Calculations on AgNi2VS4 (P-42m) with DFT (PBEsol) yield a spin polarisation near the Fermi level of -45.44 %, a largest spin moment on one atom of 0.495 μB, a magnetocrystalline anisotropy (positive for an easy axis) of 0.026 meV/atom, a magnetocrystalline anisotropy per volume (positive for an easy axis) of 0.214 MJ/m³ and an orbital moment of the most magnetic element of 0.054 μB.
Calculations on CAl4I6O (R3m) with HSEsol yield a mean electron effective mass of 0.66 m_e.
With r2SCAN+D3(BJ), we obtain for SbNO2F6 (Cmmm) (at 2 GPa) (remark: doubtful: two programs disagree under rev-vdW-DF2) a volume of 12.0 Å³/atom.
With r2SCAN0, we obtain for Cu2SiS3 (Cm) a theoretical band gap of 1.35 eV. In experiments on Cu2SiS3 (phase not stated), the band gap is 2.56 eV.
With HSE06 hybrid DFT, we obtain for fluorite-type PtAl2 (Fm-3m) a volume of 17.1 Å³/atom. Experiment gives it a volume of 17.20 Å³/atom (diffraction).
With MACE-MPA-0 (machine-learned potential), we obtain for TiZr6Bi (P3) a volume of 22.7 Å³/atom.
Calculations on Ac2SiI2 (P-3m1) (+1% biaxial strain in the (0001) plane) with rev-vdW-DF2 yield a lattice constant a of 4.671 Å, a lattice constant c of 10.91 Å, a density of 5.930 g/cm³, a mean distance to the nearest neighbour of 3.282 Å, a shortest distance from Ac to its first shell of neighbours of 3.192 Å and a longest distance from Ac to its first shell of neighbours of 3.417 Å.
With SCAN+rVV10, we obtain for AmBi (R-3m) (remark: doubtful: it includes the strain energy of another functional's geometry) a formation energy of -0.71 eV/atom.
With LDA+SOC, we obtain for CTe14 (R-3m) a mean electron effective mass of 0.16 m_e.
With PET-OMat-S (machine-learned potential), we obtain for LaLu3As4 (Cmmm) a volume of 24.8 Å³/atom.
Calculations on Sn2MnSe3S3 (Cm) with r2SCAN+rVV10 yield a volume of 23.3 Å³/atom.
Calculations on W2SSe3 (C2/m) with DFT-LDA (remark: doubtful: it includes the strain energy of another functional's geometry) yield an energy relative to the Imm2 order of 0.239 meV/atom.
Calculations on Y4SnTe4 (C2/m) with mBEEF yield a density of states within about 0.2 eV of the Fermi level of 0.060 states/eV per atom.
Calculations on Cu3BrI2 (Imm2) with PET-OMAD-S (machine-learned potential) yield a volume of 24.8 Å³/atom.
With PET-OMat-S (machine-learned potential), we obtain for Sn3P4 (P-43m) a shear modulus (Hill average) of 27.21 GPa, a Young's modulus (Hill average) of 66.33 GPa, an elastic constant C11 of 64.41 GPa, an elastic constant C12 of 26.82 GPa, an elastic constant C44 of 34.86 GPa and a Poisson's ratio (Hill average) of 0.219.
Calculations on CsCdCoH6 (P312) (at 9 GPa) with DD-r2SCANH (remark: doubtful: the k-points may have missed a band edge, or a crossing of bands) yield a theoretical band gap of 4.10 eV.
Calculations on Mn2FeAs (F-43m) (-1% uniaxial strain along [111]) with PBEsol+DMFT yield a largest lasting moment of a d shell in the paramagnet of 2.785 μB and a largest instantaneous moment of a d shell of 3.086 μB.
Calculations on vanadium(III) bromide (C2/m) (spins ferromagnetic) with r2SCAN+D3(BJ) yield a volume of 27.1 Å³/atom.
Calculations on La6SiPb2 (Amm2) with SevenNet-l3i5 (machine-learned potential) (remark: doubtful) yield a bulk modulus of 42 GPa.
With SevenNet-0 (machine-learned potential), we obtain for Ni4Se (P-42_1c) a volume of 12.3 Å³/atom.
With DFT (PBEsol), we obtain for La6UO12 (R-3) (+0.5% biaxial strain in the (0001) plane) a volume of 16.3 Å³/atom. Experimentally, unstrained La6UO12 (R-3) has a volume of 16.62 Å³/atom (diffraction).
Calculations on cubic calcium metasilicate perovskite (Pm-3m) (-1.5% uniaxial strain along [001]) with HSE06 hybrid DFT yield a density of 4.264 g/cm³, a mean distance to the nearest neighbour of 1.923 Å, a shortest distance from Si to its first shell of neighbours of 1.758 Å, a longest distance from Si to its first shell of neighbours of 1.793 Å and a mean transverse strain of 0.472 %. In the lab, unstrained CaSiO3 (cubic perovskite, Pm-3m) shows a density of 4.2 g/cm³ (298 K).
Calculations on Cs3RbSe2 (Fmmm) with SevenNet-0+D3(BJ) (machine-learned potential) yield a volume of 47.7 Å³/atom.
Calculations on Mg2Cu2Si3 (C2/m) with PET-OMat-S (machine-learned potential) (remark: without LO-TO splitting) yield a highest zone-center phonon frequency of 332 cm-1.
Calculations on In2MoWN6 (R3) with DFT-LDA (remark: doubtful: it includes the strain energy of another functional's geometry) yield a formation energy of -0.28 eV/atom.
With DFT-LDA, we obtain for Pt4CoAl5 (P4/mmm) (on the lattice of Rh4CoAl5) a net magnetic moment of 0.04 μB/atom.
Calculations on bismuth oxide (P31c) (-2.4% biaxial strain in the (0001) plane) with HSE06 hybrid DFT yield a theoretical smallest direct gap of 2.412 eV. Experimentally, unstrained Bi2O3 (β, tetragonal, P-421c) has a band gap of 2.58 eV.
With SevenNet-l3i5 (machine-learned potential), we obtain for MnFe2Al3 (P4/mmm) a bulk modulus of 140 GPa.
Calculations on MgHg2Zn2S5 (C2221) with DFT-LDA yield a mean electron effective mass of 0.12 m_e.
With DFT (PBEsol), we obtain for MnIrCoSn (F-43m) a net magnetic moment of 1.25 μB/atom.
With HSE06 hybrid DFT, we obtain for Pb3SnS4 (C2/c) a formation energy of -0.49 eV/atom.
With DFT (PBEsol), we obtain for Co2NiCu (P2_1/m) (+3% uniaxial strain along [100], other dimensions held) a net magnetic moment of 0.94 μB/atom.